According to SevenNet-0 (machine-learned potential), HfZr3Al12 (Amm2) has a volume per atom of 17.4 A^3/atom.
According to r²SCAN+rVV10, BaSrRhO₄ (I4mm) (remark: doubtful) has a volume per atom of 14.3 A^3/atom.
According to MACE-MPA-0 (machine-learned potential), ordered Hf₀.₅Ti₀.₅VO₄ (C222) has a volume per atom of 12.3 A^3/atom.
According to PET-OMAD-S+D3(BJ) (machine-learned potential), ordered W₀.₅Mo₀.₅S₁.₇₅Se₀.₂₅ (Pm) has a volume per atom of 16.6 A^3/atom.
According to r²SCAN, ordered TlAlPSb₀.₅As₀.₅ (Pm) has a volume per atom of 26.4 A^3/atom.
According to GGA-PBE, ordered Ga₀.₇₅Al₀.₂₅As (P3m1) has a volume per atom of 23.9 A^3/atom.
At the PET-OMAD-S (machine-learned potential) level, D019 MoRh₃ shows a volume per atom of 13.8 A^3/atom. When it is measured, the volume is 14.02 Å³/atom (diffraction).
According to LDA, S (C2) (remark: doubtful: it relaxed to a cell whose proportions differ from the given one's by over 8%) has a volume per atom of 20.7 A^3/atom. In the lab, S (Fddd) shows a volume of 25.76 Å³/atom (298 K, diffraction).
At the PET-OMAD-S (machine-learned potential) level, In2NP (P3m1) shows a volume per atom of 20.2 A^3/atom.
According to GGA-PBEsol, RbKPtCl₆ (F4̄3m) has a volume per atom of 26.1 A^3/atom.
According to GGA-PBE, GdY2Fe9 (R3m) has a volume per atom of 15.2 A^3/atom.
At the WC level, zinc-blende mercury(II) selenide shows a volume per atom of 29.4 A^3/atom. Measurements on it find a volume of 28.07 Å³/atom (diffraction).
At the GGA-PBEsol level, ordered Ta₀.₂₅Nb₀.₇₅Cr₂ (P3m1) shows a volume per atom of 13.5 A^3/atom.
According to GGA-PBE, ordered Cs₀.₂₅K₀.₇₅Br (Im3̄m) has a volume per atom of 35.8 A^3/atom.
According to LDA, ordered AlTe₀.₅Se₀.₅ (P6̄m2) has a volume per atom of 26.7 A^3/atom.
According to GGA-PBEsol, body-centered cubic elemental rubidium has a volume per atom of 84.9 A^3/atom. When it is measured, the volume is 87.10 Å³/atom (5 K, diffraction).